Simulation summary

HfVS3Se [Pm] by LDA (remark: doubtful: it includes the strain energy of another functional's geometry) → formation energy -1.18 eV per atom
Ga4Al4Sb5As3 [P3m1] by GGA-PBEsol → volume 26.6 Å³ per atom
AgIn5 [I4/mcm], at 2 GPa by r²SCAN → volume 24.0 Å³ per atom
Gd3Al5O12 garnet by GGA-PBEsol → net magnetic moment 1.05 μB per atom
Sc2PdSb3 [P-4m2], (001) in-plane biaxial strain of +1.5% by r²SCAN → volume 23.1 Å³ per atom
Mn2Fe2Pt3 [Imm2] by MACE-MPA-0 (machine-learned potential) → lowest optical phonon at the zone centre (negative if imaginary) 55.80 cm⁻¹
Ta5NbSi4 [P4/m] by GGA-PBEsol → density of states within about 0.2 eV of the Fermi level 0.594 states/eV per atom
L12 TiPt3 [Pm-3m], -1% uniaxial strain along [110] by GGA-PBEsol → reflectance at 589 nm 58.75 %, refractive index at 589 nm 5.009, extinction coefficient at 589 nm 3.530, refractive index at 193 nm 1.245, extinction coefficient at 193 nm 1.767
V2Cr4C3N3 [P3m1] by HSE → volume 8.1 Å³ per atom
Hf3ZrS5Te3 [P3m1] by r²SCAN+D3(BJ) → lattice constant a 3.743 Å, lattice constant c 25.02 Å, density 6.398 g/cm³, mean distance to the nearest neighbour 2.627 Å, shortest distance from S to its first shell of neighbours 2.523 Å, longest distance from S to its first shell of neighbours 2.565 Å
SrMgF4 [Cmcm] by HSE → formation energy -3.85 eV per atom
URuSb2 [P4/nmm] by GGA-PBEsol → lattice constant a 4.316 Å, lattice constant c 9.026 Å, density 11.51 g/cm³, mean distance to the nearest neighbour 2.861 Å
MgTl2Se4 [P-42m] by PET-OMat-S (machine-learned potential) → bulk modulus 24 GPa
In2GaAlN4 [Imm2] by SevenNet-l3i5 (machine-learned potential) → volume 13.7 Å³ per atom
IrPd2NiSi4 [Pm] by r²SCAN → density of states within about 0.4 eV of the Fermi level 0.231 states/eV per atom
CsHgNO3Cl2 [P63/mmc] by SevenNet-l3i5 (machine-learned potential) → formation energy -0.89 eV per atom
PtCoCu6 [P4/mmm], +2.4% biaxial strain in the (001) plane by EAM (force field) → energy relative to the unstrained cell 4.770 meV/atom, mean in-plane stress, positive in tension 2.488 GPa
Ag7Sn [Fmmm] by r²SCAN → volume 18.0 Å³ per atom
NbW2S3Te2Se [Cm] by HSE06+D3(BJ) (remark: doubtful: it includes the strain energy of another functional's geometry) → formation energy -0.71 eV per atom
Sn2Te [P63/mmc] by HSE → volume 29.7 Å³ per atom
CoFeAs [P4/nmm] by LDA (remark: doubtful: it includes the strain energy of another functional's geometry) → formation energy -0.12 eV per atom
CaRhInSn [Cmc21], at 2 GPa by r²SCAN → lattice constant a 4.364 Å, lattice constant b 10.51 Å, lattice constant c 7.546 Å, density 7.222 g/cm³, mean distance to the nearest neighbour 2.766 Å, mean distance from the Rh site to its 9 nearest neighbours 2.857 Å
Cs4Mg2SnSi [Amm2] by evGW@r²SCAN → calculated smallest direct gap 1.057 eV
Pb2HgS3 [I4/mmm] by r²SCAN → density of states within about 0.2 eV of the Fermi level 0.068 states/eV per atom
C4H10N12O8 [C2/c], at 1.5 GPa by r²SCAN+D3(BJ) → longest distance from O to its first shell of neighbours 1.461 Å, change in volume -7.431 %
ScInN2 [Cm] by GGA-PBEsol → formation energy -0.93 eV per atom
Hf5MoIr4 [P4/mmm] by GGA-PBEsol (remark: without LO-TO splitting) → highest zone-center phonon frequency 207 cm⁻¹
Ru3CoAgAl4 [Fmm2], (001) in-plane biaxial strain of +3.6% by OFR2 → net magnetic moment 0.29 μB per atom
PbGe3 [R3m] by r²SCAN → density 6.479 g/cm³, mean distance to the nearest neighbour 2.553 Å, lattice constant a 4.235 Å, lattice constant c 42.07 Å, mean distance from the Pb site to its 4 nearest neighbours 2.683 Å
MgAlInPbO6 [R3] by GGA-PBEsol → formation energy -2.01 eV per atom
Sr2CuPd3P4 [P-4m2], +3% biaxial strain in the (001) plane by GGA-PBEsol (remark: doubtful) → density of states within about 0.2 eV of the Fermi level 0.401 states/eV per atom, energy relative to the unstrained cell 13.75 meV/atom
C4H6N2S2Sn [Pmmn], at 1 GPa by r²SCAN+D3(BJ) → volume 12.7 Å³ per atom [experiment: C4H6N2S2Sn (Pmmn) at ambient pressure: volume 13.92 Å³/atom (174 K, diffraction)]